Computed values

crystal & space group & system & functional & remark & result & measured \\
\hline
ordered Sn$_{0.5}$Ge$_{0.5}$Se & Pmc2$_{1}$ & (001) in-plane biaxial strain of +1%, no out-of-plane cell relaxation & rev-vdW-DF2 & doubtful & effective mass of electrons 0.26 m0 & - \\
CoC$_{2}$N$_{2}$S$_{2}$ & - & atomically thin sheet, in-plane uniaxial ε = +6%, ⊥ shortest lattice translation, other dimensions kept constant & DFT-PBE & - & electron work function 5.1 eV & - \\
ordered Zr$_{0.5}$Ti$_{0.5}$I$_{4}$ & C2 & - & DFT-r2SCAN & - & calculated lowest direct band-gap energy E$_{dir}$ 1.339 eV & - \\
germanium diselenide & I-42d & - & PET-OMat-S (machine-learned potential) & - & lowest zone-center optical phonon frequency (negative if imaginary) 46.31 cm^-1 & - \\
tungsten(VI) oxide & Pm-3m & - & CHGNet 0.3.0 (machine-learned potential) & - & volume 14 A^3/atom & WO3 (P21/c): volume 13.22 Å³/atom (diffraction) \\
SnHfSSe$_{3}$ & P3m1 & +1% biaxial strain parallel to (0001) & r2SCAN+D3(BJ) & - & volume 25 A^3/atom & - \\
Ta5NbSb2 & P-4m2 & -1% biaxial strain in the (001) plane & DFT-r2SCAN & - & lattice constant a 5.228 Å; cell parameter along the c axis 5.298 Å; crystallographic density D$_{x}$ 14.24 g cm⁻³; ⟨d$_{NN}$⟩ 2.698 Å; shortest Sb–neighbor distance in the first coordination shell 2.923 Å; longest Sb bond length in the first coordination shell 2.954 Å & - \\
CaMgAsCl & Pmm2 & - & DFT-PBEsol & - & lowest zone-center optical phonon frequency (negative if imaginary) 64.51 cm^-1 & - \\
Al$_{2}$Ag$_{3}$Ni$_{3}$ & Pmm2 & - & DFT-PBE & - & volume 14 A^3/atom & - \\
copper(I) oxide & Pn-3m & uniaxial [111] strain of +3% & PBE+D3 & doubtful & σ$_{uniaxial}$ (tensile > 0) 0.216 GPa & - \\
GaTi$_{2}$ & P6$_{3}$/mmc & uniaxial [11-20] strain of +2% & DFT-PBE & - & average DOS within approximately ±0.2 eV of the Fermi level 1.219 states/eV per atom; E(ε) − E(0) 3.127 meV per atom; σ$_{uniaxial}$ (tensile > 0) 3.178 GPa & - \\
NiAs-type molybdenum mononitride & P6$_{3}$/mmc & - & DFT-PBE & - & average DOS within approximately ±0.2 eV of the Fermi level 0.466 states/eV per atom; mean Fermi velocity ⟨v$_{F}$⟩ 6.952 10⁵ m/s & - \\
AuCuO$_{2}$ & R-3m & - & DFT-PBE & - & average DOS within approximately ±0.2 eV of the Fermi level 0.477 states/eV per atom; mean Fermi velocity ⟨v$_{F}$⟩ 3.346 10⁵ m/s & - \\
K$_{4}$P$_{3}$Br$_{3}$ & Cm & - & DFT-PBE & - & lattice constant a 11.61 Å; lattice constant b 8.170 Å; cell parameter along the c axis 9.440 Å; crystallographic density D$_{x}$ 1.916 g cm⁻³; ⟨d$_{NN}$⟩ 2.825 Å; conventional-cell β 108.8 ° & - \\
PbTiBa$_{2}$O$_{6}$ & Amm2 & -1.5% biaxial strain parallel to (001) & LDA+U & - & E(ε) − E(0) 5.784 meV per atom; half-trace of the in-plane stress tensor (compression negative) -4.523 GPa & - \\
rubidium hydride & Fm-3m & cell parameters taken from CsH & DFT-PBEsol & - & arithmetic mean of the Voigt and Reuss shear moduli 6.46 GPa; VRH Young's modulus 14.39 GPa; single-crystal elastic constant C11 12.85 GPa; single-crystal elastic constant C12 2.87 GPa; single-crystal elastic constant C44 7.69 GPa & - \\